Computed values

[Boltzmann equation in r2SCAN] HfSiO4 in I41/amd: wave-like tunneling fraction of the lattice thermal conductivity at room temperature from the Boltzmann transport equation with r2SCAN = 1.60 %, ratio of maximum to minimum directional lattice thermal conductivity at room temperature from the Boltzmann transport equation with the r2SCAN functional = 1.15, lattice contribution to the thermal conductivity along the least conducting axis at room temperature, calculated by solving the BTE with the r²SCAN functional = 19.34 W/m-K, mean fractional phonon linewidth at room temperature from r²SCAN Boltzmann transport calculations = 1.00 %, isotropic average of the lattice thermal conductivity at room temperature at the r2SCAN level = 20.31 W/m-K; vs experiment: thermal conductivity = 13.3 W/(m K) (polycrystal, 97.6% dense, 303 K, laser flash and hot disk)
[a photodiode's simulation (drift-diffusion, with HSE06's gap and AMSET on r2SCAN's bands)] sulvanite-type Cu3VTe4 in #215: photodiode 3 dB bandwidth = 20.69 GHz, η × f_3dB = 20.69 GHz, saturation photocurrent density = 1263.6 A/cm², quantum efficiency at a wavelength of 630 nm = 100 %
[r2SCAN+U+rVV10] Mn2V3O8 in Pca21: mean atomic volume = 11.0 Å^3/atom
[r2SCAN+rVV10] K2TcBr6 in Fm-3m: maximum magnetic moment on an individual atom = 2.20 μB, μ_0M_s = 0.00 T, FM stabilisation energy against the most favourable competing order = -16 meV per magnetic atom
[HSE06] Mg2VO4 in #141: calculated minimum direct band gap = 2.36 eV, crystal density = 3.78 g/cm^3, E_compound − E_competing phases = 70 meV/atom; vs experiment: Mg2VO4 (spinel, Fd-3m): density = 3.66 g/cm³ (X-ray density)
[r2SCAN] HoPt4B in #191: r2SCAN electron-phonon resistivity at room temperature in the lowest-resistivity direction = 17.52 uOhm cm
[HSE06] SmTe in #221 (remark: 4f moments left out; the magnetic order is undecided): maximum magnetic moment on an individual atom = 0.38 μB, μ_0M_s = 0.15 T, FM stabilisation energy against the most favourable competing order = 12.2 meV per magnetic atom
[Boltzmann equation in the hybrid HSE06] Li4Fe(As3O9)2·4H2O in #2, temperature: 300: phonon ⟨Γ/ω⟩ at room temperature (HSE06, BTE) = 6.99 %, coherence fraction κ_C/κ_L at room temperature (HSE06, BTE) = 47.85 %
[HSE06] Zn2GeS4 in #82: calculated minimum direct band gap = 3.11 eV, calculated band gap including spin-orbit coupling = 3.08 eV, crystal density = 3.75 g/cm^3, E_compound − E_competing phases = 32 meV/atom
[TASK] CuHg2GaS4 in #121: calculated difference between the minimum direct gap and the fundamental gap with the TASK functional = 0.00 eV
[HSE06, on the structure from r2SCAN] Ca3Al3N5 in #2: electronic contribution to the relative permittivity at the HSE06 level = 4.57
[r2SCAN] W2N3 in Cm: crystal density = 12.52 g/cm^3, E_compound − E_competing phases = -112 meV/atom, cohesive energy E_c = 6.62 eV per atom, D(E_F) = 0.02 per eV per atom
[r2SCAN] Sc2Zr3C4 in #12: mean atomic volume = 14.6 Å^3/atom
[DD-r2SCANH with spin-orbit coupling] InGaS3 in #169: DD-r²SCANH direct–fundamental gap difference E_g,dir − E_g = 0.02 eV
[HSE06] wurtz-kesterite Li2ZnSnS4: calculated minimum direct band gap = 3.36 eV; vs experiment: band gap = 2.87 eV (powder, diffuse reflectance)
[r2SCAN] Th2Rh2Cd in P4/mbm: spectral width of the hyperbolic region = 0.00 eV, CIELAB chroma C*_ab = 3, L* = 79, colour coordinate a* = 3, CIELAB b* = 1, lowest of the three principal plasma energies = 3.53 eV
[r2SCAN] LaNiSi2 in Cmcm, (100) surface, no spin: surface energy γ = 1.47 J/m²
[r2SCAN] HoRh3Si7 in #167: spectral width of the hyperbolic region = 0.00 eV, CIELAB chroma C*_ab = 2, L* = 75, colour coordinate a* = 1, CIELAB b* = -2, lowest of the three principal plasma energies = 1.13 eV
[r2SCAN+U] Cu3ZnV4O14 in P1 (remark: the magnetic order is undecided): maximum magnetic moment on an individual atom = 0.72 μB, μ_0M_s = 0.04 T, FM stabilisation energy against the most favourable competing order = -5 meV per magnetic atom
[HSE06 with spin-orbit coupling, on the junction's k-mesh] h-GaTe: calculated E_g of the junction material (with SOC) = 0.76 eV
[r2SCAN+rVV10] AlN in F-43m, (331) surface (remark: may be polar): surface energy γ = 3.50 J/m²
[HSE06] KSrAg2Te4 in #107: mean atomic volume = 30.5 Å^3/atom
[HSE06] rhombohedral Ca3SiO5: largest principal value of the lattice thermal conductivity tensor at room temperature (HSE06, phonon BTE) = 2.77 W/m-K
[r2SCAN+rVV10] Fe5B2 in Cmmm, (111) surface: electron work function = 5.04 eV